Computed values

GaY3Te2 (Immm, orthorhombic); r2SCAN+rVV10; volume: 28.1 Å³/atom
AgAs2 (C2/c); r2SCAN; calculated band gap: 0.00 eV
BiNiHf (Pmma, orthorhombic); r2SCAN; mean energy of a set of vacancies: 1.81 eV
scheelite-type ZnCaF4; HSEsol; volume: 12.4 Å³/atom [experiment: volume 13.00 Å³/atom (diffraction)]
Mo3Dy2O12 (P-42_1m, tetragonal); HSE06; density: 4.66 g/cm³; energy above competing phases: -23 meV/atom
CuHfGe(010) surface (Pnma, orthorhombic); PET-MAD, on structures that it relaxed and DFT didn't (remark: on (010), C next to Cu, Ge and Hf, O to Hf); barrier to splitting adsorbed CO by a learned potential, which relaxed the structures: 1.62 eV; transition-state energy for splitting CO by a learned potential, which relaxed the structures: -0.83 eV
AgZnPO4 (P63), (10-10) surface; r2SCAN; surface energy: 0.53 J/m2
Zn3CaO4 (Cm, monoclinic); B3LYP; volume: 13.5 Å³/atom
TaLaO4 (C2/c, monoclinic); r2SCAN; volume: 13.8 Å³/atom [experiment: TaLaO4 (Cmc21): volume 13.70 Å³/atom (diffraction)]
Sc3Cd2In (P-3m1); r2SCAN+rVV10; shear modulus: 35 GPa; Young's modulus: 91 GPa
ReNa2Br6(10-17) surface (R-3, rhombohedral); r2SCAN+rVV10; surface energy: 0.17 J/m2
CoNa4O3 (Cc, monoclinic); r2SCAN+rVV10; density: 2.90 g/cm³; energy above competing phases: 7 meV/atom; cohesive energy: 3.66 eV/atom
tetragonal Cu2S, neutral vacant copper site (Va_Cu); r2SCAN; change of the net moment by a vacancy: 0.00 μB
MoLiO2 (P-1, triclinic); r2SCAN; bulk modulus: 164 GPa
ordered AgCd0.5Zn1.5GaS4(01-1) surface (P1, triclinic); r2SCAN; surface energy: 0.37 J/m2
ReIn15Se16S8 (P1, triclinic); r2SCAN+rVV10; density: 4.35 g/cm³; energy above competing phases: 166 meV/atom; cohesive energy: 3.42 eV/atom
AgPt5Sc6(100) surface (Immm, orthorhombic); r2SCAN; adsorption energy of H by r2SCAN: -0.68 eV
Mo2Ti4Si5 (Ibam, orthorhombic); r2SCAN; density: 5.45 g/cm³; energy above competing phases: 2 meV/atom; cohesive energy: 5.57 eV/atom; states at Fermi level: 0.38 per eV per atom
SnZnAg2TeSe3 (Cm, monoclinic), neutral vacant zinc site (Va_Zn); r2SCAN+rVV10; change of the net moment by a vacancy: 0.00 μB
SnCs2Te4(011) surface (Pnma, orthorhombic); r2SCAN+rVV10 (remark: perhaps lowered by a distortion); surface energy: 0.31 J/m2
ZnMnSnO4 (P4122); r2SCAN+U; density: 5.93 g/cm³; energy above competing phases: -2 meV/atom
Y2OS2 (P2_1/c, monoclinic); r2SCAN+D4; calculated band gap: 2.94 eV
HgY2O4(001) surface (C2/m, monoclinic); r2SCAN; surface energy: 0.64 J/m2
double perovskite MoCaSr2O6(11-3) surface; r2SCAN; surface energy: 1.04 J/m2
CuNiC4N4 (Cmcm, orthorhombic); r2SCAN+rVV10; volume: 14.5 Å³/atom
AlLa2Ge2 (Immm, orthorhombic); r2SCAN; volume: 24.6 Å³/atom
TaMnO4 (P2/c, monoclinic); HSE06; formation energy: -2.50 eV/atom
AlMoO3 (P21/m); r2SCAN; magnetic moment: 0.00 μB/atom
BiGa2P (I-42d, tetragonal); HSE06+D3; formation energy: -0.19 eV/atom
Al2CS (Pna2_1, orthorhombic); r2SCAN; bulk modulus: 120 GPa
ordered EuIn1.5Al0.5 (P3m1, trigonal); r2SCAN; bulk modulus: 46 GPa
TaHfC2(10-14) surface (R-3m, rhombohedral); r2SCAN; adsorption energy of CO by r2SCAN: -0.802 eV